DFT results

Au1 Th1 (Cmcm) by LDA (VWN) => computed band gap 0.00 eV
BaCd2P2 (P-3m1), -0.8% biaxial strain in the (0001) plane by PBE (remark: doubtful) => static dielectric constant 23.7
Ge3 O9 Sb2, two-dimensional crystal, +1.5% in-plane uniaxial strain perpendicular to the shortest lattice vector, other dimensions fixed by PBEsol (remark: doubtful) => electron effective mass 5.31 electron masses
GeSb2Te4, sheet, -1% uniaxial strain in its plane, at right angles to a shortest lattice vector by HSE06@PBE => computed band gap 0.66 eV
GdCo4As2 (P42/mnm) by PBE+U => volume 14.1 Å³ per atom
ordered AlP0.5As0.5 (R-3m) by r2SCAN => lowest optical phonon at the zone centre (negative if imaginary) 130.0 cm⁻¹
ordered GaP0.75As0.25 (Amm2) by PBEsol => lowest optical phonon at the zone centre (negative if imaginary) 65.69 cm⁻¹
Al1 Cu2 O4 Sc1 (P-3m1) by PBEsol (remark: doubtful) => hole mass (harmonic mean over directions) 1.328 m_e, elastic constant C12 79.25 GPa, Poisson's ratio (Hill average) 0.342, longitudinal speed of sound in a polycrystal 6.968 km/s
Al1 C2 Hg1 Sc6 (P4/mmm), -2.25% isotropic strain within the (001) plane by PET-OMat-S (machine-learned potential) => volume 17.9 Å³ per atom
MnTi2O4 spinel by r2SCAN => density of states within about 0.4 eV of the Fermi level 0.458 states/eV per atom, spin polarisation near the Fermi level -81.87 %, largest spin moment on one atom 4.331 μB
O5 Ta1 V1 (Pmm2), [010]–[001] shear strain: +1.5% by PBE => computed band gap 0.89 eV
full-Heusler MnCo2Ge by AM05 => volume 11.3 Å³ per atom
cubic aluminum antimonide, +0.8% uniaxial strain parallel to [110] by PBEsol => computed band gap 1.12 eV; vs experimental value: unstrained AlSb (zincblende, F-43m): band gap 1.63 eV
B5 Ga1 N3 Sb3 (C2) by PET-MAD-S 1.6+D3(BJ) (machine-learned potential) => lowest optical phonon at the zone centre (negative if imaginary) -80.90 cm⁻¹
calcium sulfate (CaSO4) (F-43m), pressurized to 2 GPa by PBEsol0 => computed band gap 7.61 eV
L12 trinickel silicide, using the Ni3Ge cell parameters by PBE => largest spin moment on one atom 0.000 μB, Drude plasma energy (mean over directions) 1.680 eV, resistivity times mean free path, ρλ (mean over directions) 26.58 10⁻¹⁶ Ω m², Poisson's ratio (Hill average) 0.271, longitudinal speed of sound in a polycrystal 6.024 km/s, transverse speed of sound in a polycrystal 3.377 km/s
hexagonal lutetium oxide by PET-OMat-S+D3(BJ) (machine-learned potential) => bulk modulus 164 GPa; vs experimental value: Lu2O3 (Ia-3): bulk modulus 144 GPa (powder, equation of state)
Cu1 K5 Sb2 (R-3m) by r2SCAN+D3(BJ)-ATM => computed smallest direct gap 1.526 eV
Mn1 O6 Sr2 Ti1 (P4/mmm) by PBE (remark: not the ground state; doubtful) => density of states within about 0.2 eV of the Fermi level 0.063 states/eV per atom, spin polarisation near the Fermi level 96.15 %
Ge1 Pd1 Pt3 Si3 (Pm) by PET-OMat-S (machine-learned potential) => volume 15.6 Å³ per atom
Al1 Ru5 Ta2 Ti2 (Amm2), -1% uniaxial strain parallel to [001] by PBEsol => computed band gap 0.00 eV
hexagonal lanthanum oxide, -0.8% isotropic strain within the (0001) plane by PBE => computed band gap 3.88 eV; vs experimental value: unstrained La2O3 (hexagonal, P-3m1): band gap 5.8 eV
As1 Li1 Na2 O4 (P-6m2) by SevenNet-l3i5 (machine-learned potential) (remark: without LO-TO splitting) => highest zone-center phonon 884 cm⁻¹
ordered Zr0.5Ti0.5GeS4 (Immm) by PBE => formation energy -0.63 eV per atom
NbSeTe (P-3m1) by LDA => density of states within about 0.2 eV of the Fermi level 0.983 states/eV per atom
Nb (Fm-3m) by SCAN => density of states within about 0.2 eV of the Fermi level 1.380 states/eV per atom, mean Fermi velocity 5.355 10⁵ m/s
SrAl4O7 (C2/c), -3.6% uniaxial strain along [100], other dimensions held by rigid-ion Morse (force field) => energy relative to the unstrained cell 8.771 meV/atom, uniaxial stress, positive in tension -6.418 GPa
V2GeO4F2 (Pnma), +1% biaxial strain in the (100) plane by r2SCAN => largest spin moment on one atom 1.507 μB, energy relative to the unstrained cell -11.54 meV/atom, mean in-plane stress, positive in tension 1.627 GPa
Bi2InSbTe6, sheet, +1.5% biaxial strain in its plane by PBE => energy relative to the unstrained cell 2.695 meV/atom, mean in-plane stress, positive in tension 0.957 N/m
Ir1 Ni1 (Fd-3m) by PBE => magnetic moment 0.47 μB per atom
Ba1 O1 Se1 Sr1 (P4/mmm), pressurized to 2 GPa by PBE => change in volume -3.811 %
Ga2Al2AsP3 (Fmm2) by rSCAN => computed smallest direct gap 1.939 eV